hybrid DFT (HSE06) gives Ga5AlAs2Sb4 [P3m1, #156] a V/N of 27.0 Å³/atom. GFN1-xTB (tight binding) gives ordered GaP0.2As0.8 [I-4m2, #119] (+0.8% equibiaxial strain in (001)) a V/N of 23.9 Å³/atom. PET-OMAD-S (machine-learned potential) predicts that GaAl3P3Sb [Pmm2, #25] has a V/N of 22.3 Å³/atom. Experimentally, WIr (Pmma) has a volume of 14.78 Å³/atom (diffraction). SevenNet-0 (machine-learned potential) predicts that B19 WIr has a V/N of 15.2 Å³/atom. DFT (r2SCAN) gives cesium hexabromotungstate(V) [R-3m, #166] (+1.5% equibiaxial strain in (0001)) a V/N of 35.8 Å³/atom. GFN1-xTB (tight binding) gives GaIn4P2As3 [I-4m2, #119] a V/N of 26.3 Å³/atom. As measured, Fe (Fm-3m) at ambient pressure has a volume of 11.58 Å³/atom (diffraction). TPSS gives iron [Fm-3m, #225] (pressure: 2.5 GPa) (remark: doubtful) a V/N of 9.9 Å³/atom. DFT (r2SCAN) gives Cu2InCoSe4 [I-42m, #121] a V/N of 22.4 Å³/atom. PBE0 predicts that Mg2CdZnO4 [I-42m, #121] has a V/N of 12.8 Å³/atom. r2SCAN+rVV10 gives Zn2SnGeP4 [I-4, #82] a V/N of 21.0 Å³/atom. When Ag2GeS3 (Cmc21) is measured, the volume is 22.06 Å³/atom (diffraction). hybrid DFT (HSE06) gives Ag2GeS3 [Cc, #9] a V/N of 22.6 Å³/atom. hybrid DFT (HSE06) predicts that La4NAsSb2 [P2/m, #10] has a V/N of 29.1 Å³/atom. SevenNet-0 (machine-learned potential) gives Cd3ZnSeTe3 [R3m, #160] a V/N of 32.9 Å³/atom. optB88-vdW gives La2Y2O [P4/mmm, #123] a V/N of 26.4 Å³/atom. AM05 predicts that In2GeO [R-3m, #166] has a V/N of 18.9 Å³/atom. Measurements on VSi2 (P6422) find a volume of 12.82 Å³/atom (diffraction). SCAN+rVV10 gives C40 vanadium disilicide a V/N of 12.4 Å³/atom. BEEF-vdW predicts that LuBiO4 [C2/c] has a V/N of 13.4 Å³/atom. hybrid DFT (HSE06) predicts that Na2InGaTe4 [I-42m] has a V/N of 36.3 Å³/atom. r2SCAN+D3(BJ) predicts that Ca2LaY [P4mm, #99] has a V/N of 38.1 Å³/atom. AM05 predicts that BaPbSe3 [C2/m] has a V/N of 33.5 Å³/atom. Measurements on Pb3Bi2S6 (Cmcm) find a volume of 25.89 Å³/atom (diffraction). SCAN+rVV10 gives Pb3Bi2S6 [R-3m, #166] a V/N of 26.0 Å³/atom. Hartree-Fock predicts that ordered Ga0.2In0.8N [Imm2, #44] has a V/N of 14.6 Å³/atom. hybrid DFT (HSE06) predicts that Ti2Pt [I4/mmm] has a V/N of 15.7 Å³/atom. LDA+U predicts that cubic perovskite strontium ferrate(IV) [Pm-3m, #221] has a V/N of 10.9 Å³/atom.